Q: What does r²SCAN+SOC give for the (11-20) surface of Y2PTe [R-3m] (4.1 Å film) (remark: doubtful)?
A: The electronic density of states near the Fermi level (within about 0.2 eV) is 0.831 states/eV per atom.

Task: estimate the r²SCAN+rVV10 result for melilite-type CoSr2Ge2O7.
Answer: maximum site-projected spin moment 2.537 Bohr magnetons
In the lab, it shows an ordered moment of 2.81 μB (for Co, 2.5 K, neutron powder diffraction).

Q: What does GGA-PBEsol give for VCaF4 [I4_1md, No. 109]?
A: The maximum site-projected spin moment is 2.356 Bohr magnetons.

Task: estimate the GGA-PBEsol result for a (100)-oriented surface of HfSbTe [Immm, No. 71] (slab thickness = 3.8 Å).
Answer: valence band maximum below the vacuum level 4.3 eV

Q: What does r²SCAN+rVV10 give for Y2TeS [R3m, No. 160]?
A: The electronic density of states near the Fermi level (within about 0.2 eV) is 0.171 states/eV per atom and the average Fermi velocity is 3.286 10⁵ m/s.

Task: estimate the GGA-PBEsol result for AlAu2Hf [P6_3/mmc, No. 194].
Answer: lowest optical-branch frequency at the BZ center (negative for an imaginary mode) 60.75 1/cm

Task: estimate the MS-PBEl result for Se(Br) in a sheet of Sc2O2ClBr (1 in every 4 substituted).
Answer: net magnetic moment of the simulation cell (spin only) 1 Bohr magnetons and maximum site-projected spin moment 0.517 Bohr magnetons

Task: estimate the GGA-PBEsol result for Au2ZnAt4 [I-42m].
Answer: bulk modulus K 18 GPa

Q: What does HSE give for Mn(W) (site 1 of 2) in Mo2W2Ta3P7 [P3m1, No. 156] (1 in every 6 substituted)?
A: The electronic density of states near the Fermi level (within about 0.4 eV) is 0.272 states/eV per atom.

Q: What does HSE give for a film, in (001) orientation, of Nb11Ta (roughly 15 angstroms thick)?
A: The electronic density of states near the Fermi level (within about 0.2 eV) is 0.754 states/eV per atom.

Task: estimate the r²SCAN result for V(Si)⁰ (next to 5 Fe, 2 Ir and 6 Si) in IrFe3Si4 [R3, No. 146] (32-site supercell).
Answer: electronic density of states near the Fermi level (within about 0.4 eV) 0.545 states/eV per atom, spin polarization around the Fermi energy -56.37 %, net magnetic moment of the simulation cell (spin only) 16.25 Bohr magnetons and maximum site-projected spin moment 2.029 Bohr magnetons

Q: What does r²SCAN+D3(BJ)-ATM give for the (110) surface of Cu2HgGeS2Se2 [Fmm2] (14.0 Å film)?
A: The work function φ is 5.0 eV.

Task: estimate the PBEsol+DMFT result for a (0001)-oriented surface of PtFe3 [P6_3/mmc, No. 194] (slab thickness = 10.6 Å).
Answer: largest long-lived d-shell local moment in the paramagnetic state 2.528 Bohr magnetons and maximum instantaneous local moment of a d shell 2.779 Bohr magnetons

Task: estimate the GGA-PBEsol result for Pt5Fe2Ge [Pbam, No. 55].
Answer: lattice parameter along the a axis 5.436 Å, b 10.66 Å and c-axis length 3.930 Å

Q: What does r²SCAN give for a (100)-oriented surface of RhFe5 [C2/m, No. 12] (slab thickness = 4.3 Å)?
A: The ⟨dNN⟩ is 2.440 Å, the slab thickness between the outermost nuclei is 2.823 Å and the closest atom–atom distance is 2.413 Å.

Q: What does HSE give for V(O)⁰ (next to 3 Fe and 1 Zn) in Fe4ZnMnO8 [F-43m, No. 216] (28-site supercell, all Δμ = 0 relative to the elemental phases) (remark: doubtful: it includes the strain energy of another functional's geometry)?
A: The formation energy is 4.2 eV.